r2SCAN+rVV10 run on Rb2TcNCl5 (space group I4/mmm, tetragonal) finished: largest atomic magnetic moment = 1.12 Bohr magnetons, magnetic polarization J = 0.00 T, FM stabilisation energy against the most favourable competing order = -6 meV per magnetic atom
r2SCAN+rVV10 run on MnCrO4 (space group C2/m, monoclinic) finished: largest atomic magnetic moment = 2.59 Bohr magnetons, magnetic polarization J = 0.94 T, absolute value of the spin polarization at E_F = 100 %, FM stabilisation energy against the most favourable competing order = 6 meV per magnetic atom [observed: Mn0.5Cr0.5O2 (alloy, orthorhombically distorted rutile, CaCl2 type, Pnnm): saturation moment per atom 0.107 μB]
r2SCAN+U run on Cs2MnO3 (space group Cmcm, orthorhombic) (remark: the magnetic order is undecided) finished: largest atomic magnetic moment = 2.50 Bohr magnetons, magnetic polarization J = 0.26 T, FM stabilisation energy against the most favourable competing order = 0.0 meV per magnetic atom
r2SCAN+U run on Sr3CoO5 (space group P63mc, hexagonal) finished: largest atomic magnetic moment = 2.93 Bohr magnetons, magnetic polarization J = 0.00 T, FM stabilisation energy against the most favourable competing order = -10 meV per magnetic atom
r2SCAN meta-GGA run on Y2Ga3 (space group Cmcm, orthorhombic) finished: largest atomic magnetic moment = 0.10 Bohr magnetons, magnetic polarization J = 0.03 T, absolute value of the spin polarization at E_F = 11 %, FM stabilisation energy against the most favourable competing order = 9 meV per magnetic atom
r2SCAN meta-GGA run on Ba4CuO5 (space group P21/m, monoclinic) finished: largest atomic magnetic moment = 0.50 Bohr magnetons, magnetic polarization J = 0.00 T, FM stabilisation energy against the most favourable competing order = -87.6 meV per magnetic atom
GGA-PBE run on Li2AlCrS4 (space group P2/m) finished: largest atomic magnetic moment = 2.61 Bohr magnetons, magnetic polarization J = 0.00 T, FM stabilisation energy against the most favourable competing order = -23.4 meV per magnetic atom
r2SCAN+U run on LiYVO4 (space group Pnma, orthorhombic) finished: largest atomic magnetic moment = 0.71 Bohr magnetons, magnetic polarization J = 0.00 T, FM stabilisation energy against the most favourable competing order = -2 meV per magnetic atom
r2SCAN meta-GGA run on GdNi4Sn (space group F-43m, cubic) finished: largest atomic magnetic moment = 7.03 Bohr magnetons, magnetic polarization J = 0.00 T, absolute value of the spin polarization at E_F = 0.0 %, FM stabilisation energy against the most favourable competing order = -2 meV per magnetic atom
r2SCAN+rVV10 run on RbGd2CuSe4 (space group Cmcm, orthorhombic) finished: largest atomic magnetic moment = 6.98 Bohr magnetons, magnetic polarization J = 0.00 T, FM stabilisation energy against the most favourable competing order = -4 meV per magnetic atom
r2SCAN meta-GGA run on Ni3Rh5Pt (space group Cmmm, orthorhombic) (remark: the magnetic order is undecided) finished: largest atomic magnetic moment = 0.88 Bohr magnetons, magnetic polarization J = 0.40 T, absolute value of the spin polarization at E_F = 28 %, FM stabilisation energy against the most favourable competing order = 1 meV per magnetic atom
r2SCAN+U run on MnCrTiO4 (space group P41, tetragonal) finished: largest atomic magnetic moment = 4.03 Bohr magnetons, magnetic polarization J = 0.45 T, FM stabilisation energy against the most favourable competing order = -35.1 meV per magnetic atom
r2SCAN meta-GGA run on YMnGe (space group P63/mmc) finished: largest atomic magnetic moment = 3.80 Bohr magnetons, magnetic polarization J = 0.00 T, absolute value of the spin polarization at E_F = 0.0 %, FM stabilisation energy against the most favourable competing order = -121.2 meV per magnetic atom
r2SCAN+U run on LiMg2FeO4 (space group I4/mmm, tetragonal) finished: largest atomic magnetic moment = 3.93 Bohr magnetons, magnetic polarization J = 0.00 T, FM stabilisation energy against the most favourable competing order = -188 meV per magnetic atom
r2SCAN+rVV10 run on MnMoCl6 (space group R-3) finished: largest atomic magnetic moment = 4.36 Bohr magnetons, magnetic polarization J = 0.20 T, absolute value of the spin polarization at E_F = 100 %
r2SCAN+U run on LiMnGe2O6 (space group C2/c, monoclinic) finished: largest atomic magnetic moment = 3.34 Bohr magnetons, magnetic polarization J = 0.43 T, FM stabilisation energy against the most favourable competing order = 1 meV per magnetic atom
r2SCAN meta-GGA run on CsMn4As3 (space group P4/mmm, tetragonal) finished: largest atomic magnetic moment = 3.99 Bohr magnetons, magnetic polarization J = 0.00 T, FM stabilisation energy against the most favourable competing order = -387 meV per magnetic atom
GGA-PBE run on double perovskite Cs2NaVCl6 (space group Fm-3m, cubic) finished: largest atomic magnetic moment = 1.71 Bohr magnetons, magnetic polarization J = 0.08 T, FM stabilisation energy against the most favourable competing order = 2 meV per magnetic atom
r2SCAN+U run on Fe2GeO5 (space group P1, triclinic) finished: largest atomic magnetic moment = 3.95 Bohr magnetons, magnetic polarization J = 0.72 T, FM stabilisation energy against the most favourable competing order = -134 meV per magnetic atom
r2SCAN meta-GGA run on ScMnPd2 (space group P42/mmc, tetragonal) finished: largest atomic magnetic moment = 4.24 Bohr magnetons, magnetic polarization J = 0.00 T, absolute value of the spin polarization at E_F = 0.0 %, FM stabilisation energy against the most favourable competing order = -11 meV per magnetic atom
GGA-PBE run on AgIrF7 (space group Imma, orthorhombic) finished: largest atomic magnetic moment = 0.94 Bohr magnetons, magnetic polarization J = 0.14 T, absolute value of the spin polarization at E_F = 78 %, FM stabilisation energy against the most favourable competing order = 5 meV per magnetic atom
r2SCAN meta-GGA run on LuTiO3 (space group Pnma) finished: largest atomic magnetic moment = 0.66 Bohr magnetons, magnetic polarization J = 0.21 T, FM stabilisation energy against the most favourable competing order = 10 meV per magnetic atom
GGA-PBE run on CrVCl6 (space group R-3, rhombohedral) finished: largest atomic magnetic moment = 2.77 Bohr magnetons, magnetic polarization J = 0.34 T, FM stabilisation energy against the most favourable competing order = 18 meV per magnetic atom
r2SCAN meta-GGA run on Na5NiO2S (space group P4/mmm) finished: largest atomic magnetic moment = 0.84 Bohr magnetons, magnetic polarization J = 0.00 T, FM stabilisation energy against the most favourable competing order = -2 meV per magnetic atom
r2SCAN+rVV10 run on KMo2N2F5 (space group I4/mmm) finished: largest atomic magnetic moment = 0.40 Bohr magnetons, magnetic polarization J = 0.00 T
HSE06 hybrid DFT run on SrLaAuO4 (space group I4mm, tetragonal) finished: largest atomic magnetic moment = 0.16 Bohr magnetons, magnetic polarization J = 0.03 T, FM stabilisation energy against the most favourable competing order = 0.0 meV per magnetic atom
r2SCAN+U+rVV10 run on CoSb2O6 (space group P42/mnm, tetragonal) finished: largest atomic magnetic moment = 2.61 Bohr magnetons, magnetic polarization J = 0.00 T, FM stabilisation energy against the most favourable competing order = -4 meV per magnetic atom [observed: ordered moment 3.3 μB (for Co, give or take 0.2, extrapolated to 0 K, by neutron diffraction)]
r2SCAN meta-GGA run on GdRh6SnB2 (space group P4/mmm, tetragonal) finished: largest atomic magnetic moment = 7.04 Bohr magnetons, magnetic polarization J = 0.51 T, absolute value of the spin polarization at E_F = 32 %, FM stabilisation energy against the most favourable competing order = 10 meV per magnetic atom
GGA-PBE run on NpOsZn (space group R3m, rhombohedral) finished: largest atomic magnetic moment = 3.33 Bohr magnetons, magnetic polarization J = 0.00 T, absolute value of the spin polarization at E_F = 0.0 %, FM stabilisation energy against the most favourable competing order = -14 meV per magnetic atom
r2SCAN+U run on LiVTc2O6 (space group Pnnm, orthorhombic) finished: largest atomic magnetic moment = 1.55 Bohr magnetons, magnetic polarization J = 0.00 T, FM stabilisation energy against the most favourable competing order = -242 meV per magnetic atom
r2SCAN meta-GGA run on CaFe2SiN4 (space group Pmn21, orthorhombic) finished: largest atomic magnetic moment = 3.34 Bohr magnetons, magnetic polarization J = 0.00 T, FM stabilisation energy against the most favourable competing order = -511.7 meV per magnetic atom
GGA-PBE run on PbCuF7 (space group Imma) finished: largest atomic magnetic moment = 1.00 Bohr magnetons, magnetic polarization J = 0.00 T, FM stabilisation energy against the most favourable competing order = -118 meV per magnetic atom